Calculations on NiYSi3 (space group I4mm, No. 107) with r2SCAN meta-GGA yield a ρλ along the worst axis of 27.5 ×10⁻¹⁶ Ω m².
With r2SCAN meta-GGA, we obtain for TaZrSr2O6 (space group C2/m, No. 12) a ρλ along the worst axis of 22.5 ×10⁻¹⁶ Ω m².
Calculations on Al3GaCa4 (space group Pmm2, No. 25) with r2SCAN meta-GGA yield an interband ε2 at 3 eV of 7.1 and an interband ε2 at 5 eV of 5.3.
Calculations on Na2Sc2RuO6 (space group C2/m) with HSE06 hybrid DFT yield a calculated smallest direct band-gap energy Eg,dir of 2.33 eV.
With r2SCAN+U+rVV10, we obtain for VSrCsBr6 (space group P312, No. 149) a mean atomic volume of 39.8 A^3/atom.
With r2SCAN meta-GGA, we obtain for CaMgAg6 (space group Pmm2) an electronic density of states at the Fermi level N(EF) of 0.31 per eV per atom.
Calculations on YCa2SbO6 (space group Pc, No. 7) with r2SCAN meta-GGA yield a valence-band hole effective mass at an angle of 14° to the reciprocal axis c* of 3.2 m_e, a b-axis hole mass mh,b of 6.8 m_e and an effective mass of holes at 14° to the a-axis of 7.3 m_e.
Calculations on Ac2N2Se (space group C2/c, No. 15) with r2SCAN shifted to the HSE06 gap yield a refractive index in the long-wavelength limit of 2.67, an ion-clamped dielectric constant of 7.15, a refractive index at a wavelength of 589 nm of 2.90, a long-wavelength Δn of 0.078, a birefringence value (Δn) at λ = 589 nm of 0.161 and a threshold energy for direct absorption of 1 per micrometer of 1.78 eV.
Calculations on Zn2MgBr6 (space group C2/c, No. 15) with r2SCAN+rVV10 yield a dNN(Zn–Br) of 2.39 Å and a dNN(Mg–Br) of 2.58 Å.
Calculations on Cr(HSeO3)(SeO3)·2H2O (space group Pc, No. 7) with r2SCAN+U+rVV10 yield a dNN(H–O) of 0.98 Å, a dNN(Se–O) of 1.69 Å and a dNN(Cr–O) of 1.95 Å.
With r2SCAN meta-GGA, we obtain for Ca2Ga2GeO7 (space group P21) a C11 of 159 GPa, a C12 of 49.3 GPa, a C13 of 52.6 GPa, a C22 of 161 GPa, a C23 of 82.0 GPa and a C33 of 162 GPa.
With r2SCAN meta-GGA, we obtain for EuSi2O2N2 (space group P1, No. 1) a shear modulus μ of 69.0 GPa, a Young's modulus of elasticity of 173 GPa, a Poisson's ratio of 0.25, a density ρ of 4.94 g cm⁻³, a modulus of hydrostatic compression of 115 GPa and a universal elastic anisotropy index of 0.75.
With r2SCAN+rVV10, we obtain for CrTlP2Se7 (space group C2, No. 5) a mean atomic volume of 26.5 A^3/atom.
With r2SCAN+rVV10, we obtain for Ca6Sb2AsP (space group P21/c) a C11 of 62.7 GPa, a C12 of 33.5 GPa, a C13 of 24.4 GPa, a C22 of 77.5 GPa, a C23 of 27.2 GPa and a C33 of 65.2 GPa.
With r2SCAN meta-GGA, we obtain for Ni2PtCu3 (space group R-3m) a dNN(Ni–Cu) of 2.53 Å and a dNN(Ni–Pt) of 2.55 Å.
Calculations on AuBiBr6 (space group P-1, No. 2) with r2SCAN+rVV10 yield a mean atomic volume of 31.1 A^3/atom. Measurements on AuBiBr6 (P-1) find a volume of 31.30 Å³/atom (diffraction).